Calculated properties

Calculations on wurtzite MgTe in P6<sub>3</sub>mc, No. 186 (uniaxial [11-20] strain of -3%, laterally clamped) with LDA (VWN) yield a calculated electronic band gap of 2.24 eV. Experimentally, unstrained MgTe (β, wurtzite, P63mc) has a band gap of 3.49 eV (direct).
Calculations on SrMg2Ti2O7 in Imm2 (at 4 GPa) with r²SCAN+rVV10 yield a calculated electronic band gap of 2.53 eV.
With BLYP, we obtain for YAlO2S in P4mm (on the lattice of BiAlO2S) a calculated electronic band gap of 2.81 eV.
With GW (G₀W₀@PBEsol), we obtain for rhombohedral SrCaZrPbO₆ in R3, rhombohedral (-1.6% strain applied along the [1-100] axis) a calculated electronic band gap of 3.69 eV.
Calculations on In3AlO6 in P-6m2 (+1.6% uniaxial strain along [11-20], other dimensions held) with GW (G₀W₀@HSE06) yield a calculated electronic band gap of 3.20 eV.
With r²SCAN, we obtain for CuAlRu<sub>2</sub> in R-3m, No. 166 a calculated electronic band gap of 0.00 eV.
Calculations on PtMo<sub>2</sub>W in P4/mmm, No. 123 with rev-vdW-DF2 yield a calculated electronic band gap of 0.00 eV.
Calculations on In<sub>2</sub>BaS<sub>2</sub>Se<sub>2</sub> in Cccm, No. 66 with HSE06 yield a calculated electronic band gap of 3.01 eV.
Calculations on PtCaGeSi<sub>2</sub> in I4mm, No. 107 with vdW-DF3-opt2 yield a calculated electronic band gap of 0.00 eV.
Calculations on monoclinic Bi<sub>2</sub>O<sub>3</sub> with B3LYP yield a calculated electronic band gap of 3.82 eV. In experiments on it, the band gap is 2.8 eV (α, monoclinic).
Calculations on SnCdO<sub>3</sub> in P2<sub>1</sub>/m, No. 11 with HSE06 yield a calculated electronic band gap of 2.44 eV. When SnCdO3 (Pnma) is measured, the band gap is 3.0 eV (powder).
With TASK, we obtain for zinc-blende SiGe (+0.75% [110] uniaxial strain) a calculated electronic band gap of 1.05 eV. In experiments on Si0.5Ge0.5 (alloy, amorphous), the optical gap is 1.45 eV (film, hydrogenated a-Si,Ge:H, about 50 at.% Ge, glow discharge, Tauc plot).
Calculations on Au<sub>3</sub>NbTa in Cmcm, No. 63 with HSE06 yield a calculated electronic band gap of 0.00 eV.
Calculations on Ta3VMo2 in P4/mmm with HSE06 yield a calculated electronic band gap of 0.00 eV.
With HSE12s, we obtain for Hf6Ga2C in P4/mmm (on the lattice of Ti6Ga2C) a calculated electronic band gap of 0.00 eV.
With HSE06, we obtain for ZrHfN<sub>2</sub>O in I4mm, No. 107 a calculated electronic band gap of 2.85 eV.
Calculations on CaF<sub>2</sub> in P4<sub>2</sub>/mnm, No. 136 with HSE06 yield a calculated electronic band gap of 8.91 eV. When CaF2 (Fm-3m) is measured, the band gap is 12.1 eV.
With HISS, we obtain for In<sub>2</sub>BNP<sub>2</sub> in Cm, No. 8 a calculated electronic band gap of 0.83 eV.
With PBEsol, we obtain for KCsSb<sub>2</sub>SSe<sub>3</sub> in P1, No. 1 (ε<sub>biax</sub> = -0.75% in the (001) plane) a calculated electronic band gap of 1.44 eV.
Calculations on InPdZrLi in F-43m, No. 216 (lattice parameters set to LiTiPdIn values) with HSE06 yield a calculated electronic band gap of 1.04 eV.
With TM, we obtain for Sn2Pb3Se2Te3 in R3m a calculated electronic band gap of 0.35 eV.
Calculations on Ge<sub>2</sub>BiGaTe<sub>5</sub> in Cm, No. 8 (lattice parameters set to Ge<sub>2</sub>BiSbTe<sub>5</sub> values) with B1WC yield a calculated electronic band gap of 0.83 eV.
With HSE06, we obtain for NiCu<sub>2</sub>Y<sub>6</sub>Mg<sub>3</sub> in Cmmm, No. 65 a calculated electronic band gap of 0.00 eV.
Calculations on Sn<sub>2</sub>SrCa<sub>2</sub>O<sub>7</sub> in I4/mmm, No. 139 with AM05 yield a calculated electronic band gap of 2.26 eV.